Crystal	Symmetry	Case	measured	Method	Remark	Result
IrCuAl2	P-6m2	-	-	r2SCAN	doubtful	average Fermi velocity 4.992 10⁵ m/s
hcp Mg	P63/mmc	at 2 GPa	-	LDA	-	average Fermi velocity 10.70 10⁵ m/s
tetragonal titanium tantalum silicide (TiTaSi2)	P4/mmm	on the lattice of TiTaAl2	-	PBE	doubtful	average Fermi velocity 4.115 10⁵ m/s
cubic intermetallic LaIn3	Pm-3m	-	-	r2SCAN	doubtful	average Fermi velocity 6.167 10⁵ m/s
cubic cobalt phosphide (Co2P)	Fm-3m	-	-	PBE	-	average Fermi velocity 4.818 10⁵ m/s; Hill shear modulus 108.5 GPa; Hill-averaged Young's modulus 280.0 GPa; elastic stiffness constant C11 425.2 GPa; elastic stiffness constant C12 121.0 GPa; elastic stiffness constant C44 86.33 GPa
LiPt	P-6m2	-	-	PBE	-	average Fermi velocity 8.673 10⁵ m/s
cubic intermetallic LaZn3	Pm-3m	-	-	r2SCAN	doubtful	average Fermi velocity 3.482 10⁵ m/s
Ti2AgAl	P3m1	-	-	r2SCAN+SOC	-	average Fermi velocity 2.858 10⁵ m/s
B2 IrAl	-	-	-	PBEsol	-	average Fermi velocity 4.583 10⁵ m/s; Hill shear modulus 100.4 GPa; Hill-averaged Young's modulus 265.5 GPa; elastic stiffness constant C11 331.6 GPa; elastic stiffness constant C12 208.6 GPa; elastic stiffness constant C44 139.4 GPa
CsCl-type CoAl	-	+2.25% uniaxial strain along [110]	-	PBE	doubtful	average Fermi velocity 2.856 10⁵ m/s
TaNbN2	P4/mmm	on the lattice of TaNbC2	-	PBEsol	doubtful	average Fermi velocity 8.107 10⁵ m/s
tetragonal Ru2GeHf	P4/mmm	-	-	PBE	-	average Fermi velocity 2.770 10⁵ m/s; ħω_p (directional average) 3.146 eV; basal-plane Drude plasma energy ħω_p 3.644 eV; c-axis Drude plasma frequency 1.768 eV; bulk resistivity × MFP, directional mean 29.09 10⁻¹⁶ Ω m²; basal-plane resistivity scaling figure of merit (ρ0λ) 22.30 10⁻¹⁶ Ω m²
cubic intermetallic LaPb3	Pm-3m	at 4 GPa	-	PBEsol	doubtful	average Fermi velocity 5.492 10⁵ m/s
LuPd3	Pm-3m	-	-	PBEsol	-	average Fermi velocity 3.946 10⁵ m/s; ħω_p (directional average) 4.871 eV; bulk resistivity × MFP, directional mean 12.03 10⁻¹⁶ Ω m²
tetragonal intermetallic Ti2CuAg	P4/mmm	-	-	vdW-DF	doubtful	average Fermi velocity 2.773 10⁵ m/s
cubic ReO3	-	-	plasma energy 5.5 eV	RPBE	-	average Fermi velocity 8.153 10⁵ m/s; ħω_p (directional average) 5.556 eV; bulk resistivity × MFP, directional mean 13.29 10⁻¹⁶ Ω m²